Computed values

formula	space group	system	experiment	theory	theoretical band-gap energy [eV]
BaS3 (barium trisulfide)	Aea2	-1.2% uniaxial strain parallel to [010]	BaS3 (P-421m): band gap 2.51 eV (nanostructure, diffuse reflectance)	HSE	2.19
BaAl4GeSi2	P4/mmm	-	-	SG4	0.00